{"formula": "(11-20) HfTiCN surface", "sg": "No. 160", "case": "4.7 Å thin film", "xc": "DFT (PBE)", "density of states within about 0.2 eV of the Fermi level [states/eV per atom]": 0.345}
{"formula": "(001) bct In surface", "case": "6.8 Å thin film", "xc": "DFT (LDA)", "remark": "doubtful: the k-mesh, or the interpolation on it, may be too coarse", "density of states within about 0.2 eV of the Fermi level [states/eV per atom]": 0.440}
{"formula": "TiTaGe2Si2", "sg": "C2", "xc": "optB86b-vdW", "density of states within about 0.2 eV of the Fermi level [states/eV per atom]": 0.305}
{"formula": "Fe2AsCl", "sg": "P4mm", "case": "sheet, 3 layers", "xc": "rev-vdW-DF2", "density of states within about 0.2 eV of the Fermi level [states/eV per atom]": 0.511, "spin polarisation near the Fermi level [%]": 25.37, "largest spin moment on one atom [μB]": 2.292}
{"formula": "(010) TiSi surface", "sg": "No. 65", "case": "10.3 Å thin film", "xc": "LDA (VWN)", "density of states within about 0.2 eV of the Fermi level [states/eV per atom]": 0.734}
{"formula": "(010) ordered WGe0.5Si1.5 surface", "sg": "No. 65", "case": "7.9 Å thin film", "xc": "DFT (PBEsol)", "density of states within about 0.2 eV of the Fermi level [states/eV per atom]": 0.566}
{"formula": "(010) Mo2TiHfC4 surface", "sg": "No. 12", "case": "6.2 Å thin film", "xc": "DFT (PBE)", "density of states within about 0.2 eV of the Fermi level [states/eV per atom]": 0.553}
{"formula": "beta-Co", "xc": "LDA (VWN)", "density of states within about 0.2 eV of the Fermi level [states/eV per atom]": 1.166, "mean Fermi velocity [10⁵ m/s]": 3.672, "spin polarisation near the Fermi level [%]": -70.80, "largest spin moment on one atom [μB]": 1.629, "experiment": "Co (cubic close-packed (fcc), nanocrystalline, Fm-3m): ordered moment 1.8 μB (film, 21.6 nm, for Co, 300 K, SQUID magnetometry)"}